Simulation summary

Calculations on In₃Ga₂AlP₆ (Cm) with GGA-PBEsol yield a reciprocal of the direction-averaged inverse hole effective mass of 0.196 m_0. Calculations on B3 hafnium nitride with PET-MAD-S 1.6 (machine-learned potential) yield a cell volume per atom of 15 Å^3/atom. Experimentally, HfN (Fm-3m) has a volume of 11.53 Å³/atom (diffraction). Calculations on Ni8GeSi7 (Pm) (-3% biaxial strain in the (100) plane) with LDA yield a density of states N(E) averaged over approximately E_F ± 0.4 eV of 0.272 states/eV per atom. With GGA-PBE, we obtain for antiperovskite Ca₃SnO a shear modulus (VRH average) of 45.79 GPa, an E_VRH of 107.4 GPa, a c11 of 106.9 GPa, a c12 of 28.67 GPa and a c44 of 50.89 GPa. Calculations on YInN2 (P-3m1) (at 8 GPa) with GGA-PBEsol yield an electron effective mass m* of 0.32 m_0. With WC, we obtain for InVSe4 (P21/c) (spins ferromagnetic) a density of states N(E) averaged over approximately E_F ± 0.4 eV of 0.525 states/eV per atom, a spin polarization near E_F of 13.01 % and a maximum site-projected spin moment of 1.389 μB. Calculations on CaLa2NbO6 (P21/c) (on the lattice of CaLa2TiO6) with GGA-PBEsol yield a computed band-gap energy of 0.0 eV. Calculations on Cd6S5Se (P3m1) with HSE06@PBE yield a computed band-gap energy of 1.5 eV. With GGA-PBE, we obtain for MnFeAs (P6̄2m) (6 GPa) a computed band-gap energy of 0.0 eV. With GGA-PBEsol, we obtain for anti-Ruddlesden-Popper Ca4Sb2O (I4/mmm) a ΔH_f of -1.8 eV per atom. With LAK, we obtain for MnFeAlAs (P2₁) (+2% axial strain in the [100] direction) a magnetic moment per atom of 1.1 μB/atom. With GGA-PBE, we obtain for SrCaCo₄As₄ (C2/m) a density of states N(E) averaged over approximately E_F ± 0.2 eV of 0.668 states/eV per atom, a spin polarization near E_F of 21.93 % and a maximum site-projected spin moment of 0.602 μB. Calculations on cubic cesium silver antimony bromide with LAK yield a computed band-gap energy of 1.4 eV. Experimentally, it has a band gap of 1.64 eV (double perovskite, indirect). Calculations on W3Mo2Si10 (C2/m) (+1% uniaxial strain along [001]) with PET-OMAD-S (machine-learned potential) yield a cell volume per atom of 13 Å^3/atom. With LDA, we obtain for Mn₆GaSn (P6̄m2) (remark: not the ground state) a magnetic moment per atom of 1.0 μB/atom. Calculations on Pt₄GeSi₃ (Cmc2₁) (-1% (001) biaxial strain) with r²SCAN yield a maximum first-shell bond length around platinum of 2.996 angstrom and a strain component in the direction normal to (001) of 1.006 %. Calculations on Mg₂Zn₂SeTe₃ (Fmm2) (-1% axial strain in the [100] direction) with r²SCAN yield a cell volume per atom of 29 Å^3/atom. Calculations on ZrMoS₄ (P6̄m2) (+1.5% [112̄0] uniaxial strain, lateral dimensions fixed) with RPBE (remark: doubtful) yield a density of states N(E) averaged over approximately E_F ± 0.2 eV of 0.172 states/eV per atom. Calculations on YScP2 (P4/mmm) with PW91 yield a density of states N(E) averaged over approximately E_F ± 0.2 eV of 0.107 states/eV per atom. With r2SCAN+rVV10, we obtain for Cd₂SeTe (R3m) (+1% (0001) biaxial strain) an E_strained − E_unstrained of 1.498 meV/atom and an average in-plane stress (tensile positive) of 0.761 GPa. Calculations on VZn2Ge (P4/mmm) with SevenNet-l3i5 (machine-learned potential) (remark: doubtful: it relaxed to a cell whose proportions differ from the given one's by over 8%) yield a ΔH_f of -0.1 eV per atom. With r²SCAN, we obtain for Fe₂NiF₆ (P4₂/mnm) a magnetic moment per atom of 0.0 μB/atom. With HSE06@PBE, we obtain for InGaAl₂N₄ (Pmm2) a computed band-gap energy of 3.0 eV. Calculations on w-boron nitride with GGA-PBEsol yield a reciprocal of the direction-averaged inverse hole effective mass of 0.690 m_0.